formula; symmetry; system; theory; remark; magnetic moment [μB/atom]; experiment
Fe2PtNi(110) surface; Pmmm, orthorhombic; 4.3 Å film; DFT-PBE; -; 1.72; -
B2 NiMn(110) surface; -; 12.2 Å film; revPBE; -; 2.18; -
MnFe3; P4/mmm, tetragonal; -; DFT-r2SCAN; -; 2.08; -
HfTi2N3; R32, rhombohedral; -; MS2; -; 0.24; -
L10 NiPt(110) surface; -; 15.4 Å film; DFT-PBE; -; 0.55; -
NiFe; P-6m2, hexagonal; -; r2SCAN+rVV10; -; 1.70; NiFe (alloy, Fm-3m): saturation moment per atom = 1.64 μB (magnetic induction)
MnSiSb2(11-20) surface; P3m1, trigonal; 6.0 Å film; DFT (LDA); -; 0.92; -
CrBr2; C2/m; -; DFT (LDA); not the ground state; 1.33; -
Fe2TaVO8; Amm2, orthorhombic; -; SCAN; -; 0.83; -
CoAu; P4/mmm, tetragonal; -; DFT-PBEsol; -; 0.86; -
InCr2FeO4Cl4; -; sheet; DFT-PBE; not the ground state; 0.89; -
Mn2PAs; Pmc21; (010) surface, 5.9 Å film; DFT-PBEsol; -; 0.96; -
Mn3Pd2Au(010) surface; Cmmm, orthorhombic; 6.0 Å film; DFT-PBE; -; 2.25; -
CeRuPO; P4/nmm, tetragonal; -; DFT-PBEsol; -; 0.14; saturation moment per atom = 0.3 μB (tetragonal ZrCuSiAs type, single crystal, in a saturating field, in the basal plane, magnetization)
CoNiCuSn(010) surface; P2_1/m, monoclinic; 6.4 Å film; DFT-PBE; -; 0.41; -
NiCu; Pm-3m, cubic; -; optB88-vdW; -; 0.08; -
EuAl4(100) surface; I4/mmm, tetragonal; 4.3 Å film; DFT-PBE; -; 1.50; -
dinickel trioxide(0001) surface; R-3c, rhombohedral; 8.8 Å film; DFT-PBE; -; 0.40; -
FeRh; -; (110) film, about 10 Å thick, with Zr for the outermost Fe; DFT (LDA); -; 1.14; -
CdCl2-type cobalt dichloride; R-3m, rhombohedral; nanosheet, 1 layer; DFT-HSE06; -; 1.00; -
Fe4Ni3; C2/m; (110) surface, 11.8 Å film; RPBE; -; 1.82; -
RuFe2Ni3; P4/mmm; -; DFT-PBE; -; 1.19; -
CrOCl; Pmmn; sheet, 3 layers; LDA+U; -; 1.00; -
VFeSb(110) surface; F-43m, cubic; 6.1 Å film; DFT (LDA); -; 0.00; -